ZnAl2HfO6 in P-3m1, #164; PBE+D3(BJ); crystal density 5.806 g/cm3; ⟨d_NN⟩ 1.892 Å; length of lattice vector a 3.131 Å; lattice parameter c 13.27 Å; average Hf-site bond length (6 nearest neighbors) 2.065 Å
Na3AsSe3 in P213, -1.2% biaxial strain in the (001) plane; PET-MAD-S 1.6 (machine-learned potential); total energy per atom referenced to zero strain 0.901 meV/atom; mean in-plane stress σ_∥ (positive = tensile) -0.492 GPa
LaLuAl2O6 in I-42m; SevenNet-0+D3(BJ) (machine-learned potential); lowest ω_opt(Γ) (< 0 if imaginary) -134.1 cm-1
SnReS2Se2 in P3m1, #156, (0001)-plane biaxial strain: +1%; r2SCAN meta-GGA; D(E) averaged from about 0.2 eV below to about 0.2 eV above E_F 0.353 states/eV per atom
MgCdSn2O4 in Amm2, #38; GGA-PBE; V/N 16 Å3/atom
antiperovskite Ti3AlN, under 1.5 GPa pressure; PBEsol+U (remark: without LO-TO splitting); highest optical phonon frequency at Γ 641 cm-1
Re6IrPd in P-6m2, #187; SevenNet-l3i5 (machine-learned potential); lowest ω_opt(Γ) (< 0 if imaginary) 45.61 cm-1
Pr3InN in Pm-3m; GGA-PBEsol; length of lattice vector a 4.851 Å; crystal density 8.022 g/cm3; ⟨d_NN⟩ 2.627 Å [expt.: a = 5.01 Å (diffraction)]